1. CsGa3Te4 (space group Pbam): r2SCAN+rVV10 volume 34 Å³ per atom
2. Bi2TiWO8 (space group P222_1): r2SCAN volume 13 Å³ per atom
3. Ni4Ga3Sn2 (space group I4/mmm): PBEsol volume 15 Å³ per atom
4. Sr2ScNbO6 (space group P21/c): r2SCAN volume 13 Å³ per atom
5. SrZn4 (space group I4/mmm): r2SCAN volume 20 Å³ per atom
6. MoGeSi (space group Pnma): LDA volume 14 Å³ per atom
7. CuNbSe2 (space group P6_3mc): r2SCAN+rVV10 volume 19 Å³ per atom
8. LiNb8O16 (space group P-1): r2SCANh volume 11 Å³ per atom
9. HgIn2(P2S6)2 (space group P2): r2SCAN+rVV10 volume 23 Å³ per atom
10. Ni16Si7PoO32 (space group P-43m): r2SCAN+U volume 10 Å³ per atom
11. HoRh2P2 (space group P-3m1): r2SCAN volume 17 Å³ per atom
12. BiMg3Al5Te9 (space group P1): r2SCAN+rVV10 volume 32 Å³ per atom
13. Li2CoN (space group C2/m): r2SCAN volume 12 Å³ per atom
14. FeIr (space group Pm-3m): r2SCAN volume 13 Å³ per atom
15. HfTi2N3 (space group C2/m): r2SCAN volume 10 Å³ per atom
16. gurimite (barium orthovanadate): HSE06 volume 16 Å³ per atom; vs lab value: volume = 15.79 Å³/atom (diffraction)
17. LiCoP (space group P4/nmm): r2SCAN volume 13 Å³ per atom
18. HfTiSe3S (space group Pm): HSE06 volume 26 Å³ per atom
19. Mg21Ta10N30 (space group P-1): r2SCAN volume 11 Å³ per atom
20. TbAl2Si2 (space group P-3m1): r2SCAN volume 20 Å³ per atom; vs lab value: volume = 20.00 Å³/atom (diffraction)
21. gallium(III) telluride (space group Cc): r2SCAN+rVV10 volume 31 Å³ per atom
22. In4AlN5 (space group C222_1): r2SCAN volume 14 Å³ per atom
23. Al5Mo7N14 (space group Cmcm): PBEsol volume 9 Å³ per atom
24. FeCoAlGe (space group F-43m): r2SCAN volume 12 Å³ per atom
25. NaRhBi (space group I4/mmm): r2SCAN+rVV10 volume 22 Å³ per atom
26. Fe10Ga3Sb4 (space group P6_3/m): r2SCAN volume 15 Å³ per atom
27. InIrTeS3 (space group P3m1): r2SCAN+rVV10 volume 23 Å³ per atom
28. CsRbHf4Zr4N10 (space group P2/m): r2SCAN volume 14 Å³ per atom
29. AlS (space group R3m): rev-vdW-DF2 volume 22 Å³ per atom
30. Cu2ReCl6 (space group P2_1/c): r2SCAN+rVV10 volume 22 Å³ per atom
31. Na12Ag3InCl16 (space group Im-3m): r2SCAN+rVV10 volume 22 Å³ per atom
32. TlIn2F7 (space group C2/m): r2SCAN+rVV10 volume 15 Å³ per atom